DFT results

orthorhombic ZnCuPt2 in Pmm2 / r²SCAN / electron-phonon coupling constant λ 0.186 / electrons' mean free path at 300 K 18.84 nm
orthorhombic BiLiRb2 in Cmcm, +2% biaxial strain in the (001) plane / GGA-PBEsol / energy relative to the unstrained cell 2.296 meV/atom / mean in-plane stress, positive in tension 0.443 GPa
ZrWAg in P4/nmm / GGA-PBEsol / resistivity times mean free path, ρλ (in the basal plane) 12.18 10⁻¹⁶ Ω m² / resistivity times mean free path, ρλ (along c) 15.10 10⁻¹⁶ Ω m² / Poisson's ratio (Hill average) 0.363 / longitudinal speed of sound in a polycrystal 4.373 km/s / transverse speed of sound in a polycrystal 2.029 km/s / elastic Debye temperature 260.4 K
cubic SnAgSb in F-43m, +2.25% uniaxial strain along [001] / r²SCAN (remark: doubtful) / lowest optical phonon at the zone centre (negative if imaginary) 23.11 cm⁻¹
cubic ordered RbMg0.5Hg0.5F3 in Fm-3m / HSE / computed band gap 4.93 eV
monoclinic Au3Rb2KCs3Br3 in Cm / PET-MAD-S 1.6 (machine-learned potential) / shear modulus (Hill average) 6.36 GPa / Young's modulus (Hill average) 15.91 GPa / Poisson's ratio (Hill average) 0.252 / longitudinal speed of sound in a polycrystal 2.048 km/s / transverse speed of sound in a polycrystal 1.180 km/s / elastic Debye temperature 110.8 K
Ca4N4SeS in C2 / r²SCAN / formation energy -1.25 eV per atom
monoclinic Ni2CoPt6Zn3 in C2/m / HSE03 / computed band gap 0.00 eV
β-Ga2O3 in C2/m / r²SCAN / volume 10.5 Å³ per atom [expt.: volume 10.44 Å³/atom (273 K, diffraction)]
Hf3Si in Pm-3m / r²SCAN / formation energy -0.29 eV per atom
TaNbS2Se2 in P3m1 / HSE06+D3(BJ) / computed band gap 0.00 eV
rhombohedral CaSrPI in R3m, on the lattice of SrCaAsI / HSE12s / computed smallest direct gap 2.669 eV
PdNiSn2 in P4/mmm / r²SCAN / volume 17.2 Å³ per atom
orthorhombic IrY2Si in Amm2 / HSE / bulk modulus 98 GPa
hexagonal N in P63/mmc, +4.5% uniaxial strain along [11-20] / PET-OMAD-S+D3(BJ) (machine-learned potential) (remark: doubtful: it relaxed to a cell whose proportions differ from the given one's by over 8%) / volume 25.5 Å³ per atom
tetragonal SnInMg6 in P4/mmm / r²SCAN / density of states within about 0.2 eV of the Fermi level 0.399 states/eV per atom